Computed values

monoclinic SnGeS$_3$ in P2$_1$/c by HSE06+D3 -> calculated E$_g$ 2.1 eV [measured: band gap 2.23 eV]
Tl4TeSe5 in P-1 by HSE06 -> calculated E$_g$ 1.0 eV
monoclinic Fe$_2$S$_3$O$_{12}$ by r2SCAN+U -> calculated E$_g$ 2.5 eV
arsenopyrite-type FeSbS by HSE06 -> calculated E$_g$ 1.4 eV
zinc-blende GeSi by HSE06 -> calculated E$_g$ 1.1 eV [measured: Si0.5Ge0.5 (alloy, amorphous): optical gap 1.45 eV (film, hydrogenated a-Si,Ge:H, about 50 at.% Ge, glow discharge, Tauc plot)]
orthorhombic NaKSe in Pnma by HSE06 -> calculated E$_g$ 3.1 eV
monoclinic W$_2$BiAgO$_8$ in C2/m by HSE06 -> calculated E$_g$ 3.9 eV
LaGeBO5 in P31 by an optimally tuned hybrid with spin-orbit coupling -> calculated E$_g$ 7.2 eV
VAl8 in I4/mmm by r2SCAN -> calculated E$_g$ 0.0 eV
Ag8Zn16Al7BO32 in I-42m by r2SCANh -> calculated E$_g$ 1.6 eV
cubic SnBaO$_3$ in Pm-3m by an optimally tuned hybrid with spin-orbit coupling -> calculated E$_g$ 3.1 eV [measured: band gap 3.1 eV (perovskite)]
tetragonal SnTi$_2$ in I4/mcm by r2SCAN -> calculated E$_g$ 0.0 eV
orthorhombic CrGeO$_4$ in Cmmm by r2SCAN+U -> calculated E$_g$ 0.0 eV
tetragonal Al2BiSb in I-42d by DD-r2SCANH with spin-orbit coupling -> calculated E$_g$ 1.0 eV
triclinic SrBa$_3$Sb$_2$O$_9$ in P-1 by DD-r2SCANH with spin-orbit coupling -> calculated E$_g$ 6.6 eV
NiPdSn2 in P21/m by r2SCAN -> calculated E$_g$ 0.0 eV